DFT results

Ba1 Cu2 Se2 [#139] was studied in DFT-r2SCAN, where its net magnetization equals 0.00 μB per atom.

Within DFT-r2SCAN, Ce1 Cu1 Ge1 [#194] (remark: the magnetic order is undecided) is found to have a net magnetization of 0.34 μB per atom. Measurements on it find a saturation moment per atom of 0.4 μB (powder, 4.2 K, magnetization to 35 T extrapolated to zero field).

Within DFT-r2SCAN, Ag2 Ca1 Li3 [#12] is found to have a net magnetization of 0.00 μB per atom.

Ba2 La2 O5 [#62] was studied in r²SCAN+rVV10, where its net magnetization equals 0.00 μB per atom.

Within DFT-HSE06, La3Ga5ZrO14 [P321] is found to have a net magnetization of 0.00 μB per atom.

Within DFT-r2SCAN, ScCoSi [P4/nmm] (remark: the magnetic order is undecided) is found to have a net magnetization of 0.00 μB per atom.

Al15 Cu16 Ga1 S16 Se16 [#5] was studied in r²SCANh, where its net magnetization equals 0.00 μB per atom.

Within r²SCAN+rVV10, Bi7RhBr8 [P21/c] is found to have a net magnetization of 0.00 μB per atom.

Within DFT-r2SCAN, Ba1 O6 V2 [#21] is found to have a net magnetization of 0.00 μB per atom.

Within DFT-r2SCAN, Co2 Mn1 Sn3 [#65] is found to have a net magnetization of 0.00 μB per atom.

Within HSE06+D3, Sb4As2Se3 [P-3m1] is found to have a net magnetization of 0.00 μB per atom.

Within DFT-r2SCAN, Au3Zn [Cmce] is found to have a net magnetization of 0.00 μB per atom.

Within r²SCANh, Ca7 Nb16 O32 Pb1 [#8] is found to have a net magnetization of 0.00 μB per atom.

Within DFT-r2SCAN, C2 O6 Y1 [#122] is found to have a net magnetization of 0.11 μB per atom.

ZrTi3In2N2 [P3m1] was studied in r²SCANh, where its net magnetization equals 0.03 μB per atom.

Within r²SCAN+rVV10, Ag1 Al1 Hg2 Se4 [#82] is found to have a net magnetization of 0.00 μB per atom.

Within DFT-r2SCAN, CsMgF3 [Pm-3m] is found to have a net magnetization of 0.00 μB per atom.

Al2 Te3 [#9] was studied in r²SCAN+rVV10, where its net magnetization equals 0.00 μB per atom.

Ag8 Ga8 Mg1 S32 Zn15 [#82] was studied in r²SCANh, where its net magnetization equals 0.00 μB per atom.

Within DFT-r2SCAN, Ag8 B7 C32 N32 Pd1 [#1] (remark: the magnetic order is undecided) is found to have a net magnetization of 0.01 μB per atom.

Al2 Sr1 Te4 [#97] was studied in DFT-r2SCAN, where its net magnetization equals 0.00 μB per atom.

Within DFT-r2SCAN, Ga2 Mn5 Si1 [#139] (remark: the magnetic order is undecided) is found to have a net magnetization of 0.84 μB per atom.

Within r²SCAN+rVV10, Au1 I4 In1 [#82] is found to have a net magnetization of 0.00 μB per atom.

CaMo6S8 [R-3] was studied in DFT-r2SCAN, where its net magnetization equals 0.00 μB per atom.

Au1 Ni2 Pr2 [#65] was studied in DFT-r2SCAN (remark: 4f moments left out), where its net magnetization equals 0.00 μB per atom.

Within DFT-r2SCAN, S4 Sn1 Tl2 Zn1 [#121] is found to have a net magnetization of 0.00 μB per atom.

Within DFT-r2SCAN, Hf3 Ni4 Si4 [#71] is found to have a net magnetization of 0.00 μB per atom.

SrGa2As2O7 [R32] was studied in HSE06+D3, where its net magnetization equals 0.00 μB per atom.

Cu1 O4 Sr2 [#139] was studied in DFT-r2SCAN, where its net magnetization equals 0.00 μB per atom.

B2 Ba1 O6 Zr1 [#148] was studied in DFT-HSE06, where its net magnetization equals 0.00 μB per atom.

Within r²SCAN+rVV10, Al15 Ba2 Mg2 [#166] is found to have a net magnetization of 0.00 μB per atom.

LaRh3Zn2 [P6/mmm] was studied in DFT-r2SCAN, where its net magnetization equals 0.00 μB per atom.